formula, space group, system, method, remark, average volume per atom [Å³/atom], experiment
SnAs3, Pmm2, -, HSE06, -, 22.9, -
CuZnIn2, P63/mmc, -, r2SCAN, -, 19.8, -
carbon dioxide (CO2), R-3m, -, HSE06+D3, doubtful: two programs disagree under rVV10, 15.4, "CO2 (Pa-3): volume 14.82 Å³/atom (150 K, diffraction)"
Ti2FeIr2PdAl2, P-4m2, -2% biaxial strain in the (001) plane, PBEsol, -, 13.6, -
YInGe2O7, C2, +1% (001) biaxial strain, r2SCAN+rVV10+SOC, -, 13.4, -
SnSi3, P-4m2, -, PET-MAD-S 1.6 (machine-learned potential), -, 23.5, -
Sc2Ru2Al, Immm, -, r2SCAN, -, 17.6, -
Cs2TiBr5I, I4mm, -0.5% (110) biaxial strain, r2SCAN+rVV10, -, 34.6, -